Computed values

WMo3Te4Se4 in P3m1, trigonal was studied in r2SCAN and r2SCAN+rVV10, where its clamped-ion dielectric permittivity ε(∞) equals 14.3, its ionic contribution to the dielectric constant equals 0.72, its real part of the refractive index equals 3.79, its Δn equals 1.445, its sub-bandgap reflectance equals 0.339 and its αe equals 53.9 Å³ per formula unit.
CaIn2O4 in Pnma, orthorhombic was studied in r2SCAN meta-GGA, where its clamped-ion dielectric permittivity ε(∞) equals 4.17, its ionic contribution to the dielectric constant equals 15.2, its real part of the refractive index equals 2.04, its Δn equals 0.043, its sub-bandgap reflectance equals 0.117 and its αe equals 10.8 Å³ per formula unit.
TaRhGe in F-43m, cubic was studied in HSE06 hybrid DFT, where its clamped-ion dielectric permittivity ε(∞) equals 16.4, its real part of the refractive index equals 4.05, its Δn equals 0.000, its sub-bandgap reflectance equals 0.365 and its αe equals 10.4 Å³ per formula unit.
Within HSE06 hybrid DFT, Mg2In3TiS8 in R-3m, rhombohedral is found to have a clamped-ion dielectric permittivity ε(∞) of 5.72, a real part of the refractive index of 2.39, a Δn of 0.081, a sub-bandgap reflectance of 0.168 and an αe of 44.8 Å³ per formula unit.
BaAu2GeSe2S2 in C2, monoclinic was studied in r2SCAN and r2SCAN+rVV10, where its clamped-ion dielectric permittivity ε(∞) equals 6.79, its ionic contribution to the dielectric constant equals 5.82, its real part of the refractive index equals 2.61, its Δn equals 0.299, its sub-bandgap reflectance equals 0.198 and its αe equals 32.9 Å³ per formula unit.
gamma-CoV2O6 in P-1, triclinic was studied in HSE06 hybrid DFT, where its clamped-ion dielectric permittivity ε(∞) equals 5.12, its real part of the refractive index equals 2.26, its Δn equals 0.184, its sub-bandgap reflectance equals 0.150 and its αe equals 13.7 Å³ per formula unit.
BaSr(SO4)2 in P-3m1, trigonal was studied in HSE06 hybrid DFT, where its clamped-ion dielectric permittivity ε(∞) equals 2.30, its real part of the refractive index equals 1.52, its Δn equals 0.009, its sub-bandgap reflectance equals 0.042 and its αe equals 14.7 Å³ per formula unit.
Cs2AgI3 in Pnma, orthorhombic was studied in r2SCAN and r2SCAN+rVV10, where its clamped-ion dielectric permittivity ε(∞) equals 3.34, its ionic contribution to the dielectric constant equals 2.07, its real part of the refractive index equals 1.83, its Δn equals 0.035, its sub-bandgap reflectance equals 0.086 and its αe equals 28.3 Å³ per formula unit.
Within HSE06 hybrid DFT, Ca3(BO3)As in P63/mmc is found to have a clamped-ion dielectric permittivity ε(∞) of 4.62, a real part of the refractive index of 2.15, a Δn of 0.142, a sub-bandgap reflectance of 0.133 and an αe of 17.6 Å³ per formula unit.
Within r2SCAN and HSE06, K3Cu2HP4O14 in P-1, triclinic (remark: has imaginary modes) is found to have a clamped-ion dielectric permittivity ε(∞) of 2.49, a real part of the refractive index of 1.58, a Δn of 0.118, a sub-bandgap reflectance of 0.050, an αe of 25.6 Å³ per formula unit and a maximum polar-mode LO frequency ωLO of 1425 1/cm.
Within HSE06 hybrid DFT, CaIn2SnO6 in R3, rhombohedral is found to have a clamped-ion dielectric permittivity ε(∞) of 3.84, a real part of the refractive index of 1.96, a Δn of 0.044, a sub-bandgap reflectance of 0.105 and an αe of 15.1 Å³ per formula unit.
MgMnF6 in R-3, rhombohedral was studied in HSE06 hybrid DFT, where its clamped-ion dielectric permittivity ε(∞) equals 2.38, its real part of the refractive index equals 1.54, its Δn equals 0.008, its sub-bandgap reflectance equals 0.046 and its αe equals 7.06 Å³ per formula unit.
Within r2SCAN+U and HSE06, CaFeGe2O6 in C2/c is found to have a clamped-ion dielectric permittivity ε(∞) of 3.37, an ionic contribution to the dielectric constant of 7.13, a real part of the refractive index of 1.84, a Δn of 0.047, a sub-bandgap reflectance of 0.087 and an αe of 12.8 Å³ per formula unit.
BaFe(BO3)2 in P-1, triclinic was studied in r2SCAN+U and HSE06, where its clamped-ion dielectric permittivity ε(∞) equals 5.31, its ionic contribution to the dielectric constant equals 9.88, its real part of the refractive index equals 2.31, its Δn equals 0.947, its sub-bandgap reflectance equals 0.156 and its αe equals 17.1 Å³ per formula unit.
Within HSE06 hybrid DFT, Sr7CaPd2O12 in R32 is found to have a clamped-ion dielectric permittivity ε(∞) of 4.25, a real part of the refractive index of 2.06, a Δn of 0.060, a sub-bandgap reflectance of 0.120 and an αe of 39.6 Å³ per formula unit.
Within r2SCAN+U and HSE06, SrFe2(SeO3)4 in P2/m is found to have a clamped-ion dielectric permittivity ε(∞) of 3.59, an ionic contribution to the dielectric constant of 7.06, a real part of the refractive index of 1.89, a Δn of 0.124, a sub-bandgap reflectance of 0.096 and an αe of 30.5 Å³ per formula unit.
Zr3Ni4Bi2Sb2 in I-42m, tetragonal was studied in r2SCAN meta-GGA, where its clamped-ion dielectric permittivity ε(∞) equals 19.0, its ionic contribution to the dielectric constant equals 3.98, its real part of the refractive index equals 4.36, its Δn equals 0.002, its sub-bandgap reflectance equals 0.393 and its αe equals 46.8 Å³ per formula unit.
Within r2SCAN meta-GGA, PrBi2O4I in P4/mmm is found to have a clamped-ion dielectric permittivity ε(∞) of 6.08, an ionic contribution to the dielectric constant of 25.9, a real part of the refractive index of 2.47, a Δn of 0.232, a sub-bandgap reflectance of 0.179 and an αe of 23.4 Å³ per formula unit.
Within r2SCAN+U and HSE06, LaMnO4 in P21/c, monoclinic is found to have a clamped-ion dielectric permittivity ε(∞) of 4.35, an ionic contribution to the dielectric constant of 13.4, a real part of the refractive index of 2.09, a Δn of 0.170, a sub-bandgap reflectance of 0.124 and an αe of 10.3 Å³ per formula unit.
Within r2SCAN meta-GGA, perovskite SrTaO2N (remark: has imaginary modes) is found to have a clamped-ion dielectric permittivity ε(∞) of 7.28, a real part of the refractive index of 2.70, a Δn of 0.825, a sub-bandgap reflectance of 0.211, an αe of 10.5 Å³ per formula unit and a maximum polar-mode LO frequency ωLO of 798 1/cm.
Within HSE06 hybrid DFT, AgBi2SbO6 in R3, rhombohedral is found to have a clamped-ion dielectric permittivity ε(∞) of 5.14, a real part of the refractive index of 2.27, a Δn of 0.078, a sub-bandgap reflectance of 0.150 and an αe of 20.3 Å³ per formula unit.
SrBr2·H2O in Pnma was studied in HSE06 hybrid DFT, where its clamped-ion dielectric permittivity ε(∞) equals 3.06, its real part of the refractive index equals 1.75, its Δn equals 0.016, its sub-bandgap reflectance equals 0.074 and its αe equals 11.1 Å³ per formula unit.
Within HSE06 hybrid DFT, clinoenstatite (MgSiO3) in P21/c is found to have a clamped-ion dielectric permittivity ε(∞) of 2.69, a real part of the refractive index of 1.64, a Δn of 0.010, a sub-bandgap reflectance of 0.059 and an αe of 4.46 Å³ per formula unit. In the lab, MgSiO3 (P21/c) shows a refractive index of 1.66 (clinoenstatite, at 589 nm) and a size of the birefringence of 0.009 (clinoenstatite, single crystal, at 589 nm). In the lab, MgSiO3 (Pbca) shows an electronic permittivity of 2.66 (along c, 60 K, polarised infrared reflectance).
bazirite (BaZrSi3O9) was studied in HSE06 hybrid DFT, where its clamped-ion dielectric permittivity ε(∞) equals 2.77, its real part of the refractive index equals 1.66, its Δn equals 0.005, its sub-bandgap reflectance equals 0.062 and its αe equals 17.7 Å³ per formula unit. In the lab, BaZrSi3O9 (P-6c2) shows a refractive index of 1.685 (bazirite, at 589 nm, along c).